Calculated properties

Calculations on a neutral S vacancy in a sheet of WS2 (36-atom cell) with HSE06 yield a computed largest energy gap near the Fermi level of 2.005 eV and a computed HOMO-LUMO gap of 2.005 eV.
When bulk SiC (cubic, F-43m) is measured, the smallest direct gap is 6.0 eV (300 K). Calculations on the (10-10) surface of 4H-SiC [P63mc] (5.3 Å film, hydrogen-capped) with PBE0@PBE yield a computed minimum vertical band gap of 4.896 eV.
With r2SCAN+rVV10, we obtain for a sheet of Ti2CTe2 [I4/mmm] (3 layers) an average DOS within approximately ±0.2 eV of the Fermi level of 0.760 states/eV per atom.
Experimentally, SnSSe (alloy, P-3m1) has a band gap of 1.59 eV (nanostructure, diffuse reflectance). Calculations on a neutral vacancy on the Se sublattice (site 1 of 4) in SnSSe [P3m1] (36-atom simulation cell) with vdW-DF yield a computed largest energy gap near the Fermi level of 0.375 eV and a computed HOMO-LUMO gap of 0.375 eV.
With SevenNet-0 (machine-learned potential), we obtain for a (100) slab of Au3CuSn4 [C2/m] (slab thickness = 10.8 Å) a surface energy σ of 0.49 J m⁻².
Calculations on a (110) slab of MgSnS2 [P4/mmm] (slab thickness = 11.2 Å) with PET-OMAD-S (machine-learned potential) yield a surface energy σ of 0.17 J m⁻².
Experiment gives As2Te3 (C2/m) a volume of 28.35 Å³/atom (300 K, diffraction). With PBE+D3(BJ), we obtain for arsenic(III) telluride (As2Te3) [C2/m] a volume per atom of 27.2 A^3/atom.
Calculations on ZrMoN2 [P-6m2] with PBEsol yield a ΔEf of -1.11 eV/atom.
With PBEsol, we obtain for a (010) slab of Ru3NiPt2Al6 [Cmmm] (slab thickness = 19.2 Å) a surface energy σ of 1.97 J m⁻².
Calculations on a (100) slab of IrNiGe2 [Pmn2_1] (slab thickness = 7.3 Å) with PBE yield a work function Φ of 4.65 eV.
Calculations on a (11-20) slab of TaSi2C2Sn [P3m1] (slab thickness = 4.7 Å) with PBE yield an average distance from each atom to its closest neighbor of 2.003 Å, a slab thickness d between the centres of the outermost atoms of 3.696 Å and a shortest nearest-neighbor distance of 1.792 Å.
Calculations on the (100) surface of Sc4InN5 [C2/m] (4.6 Å film) with PET-MAD-S 1.6+D3(BJ) (machine-learned potential) yield a surface energy σ of 3.92 J m⁻².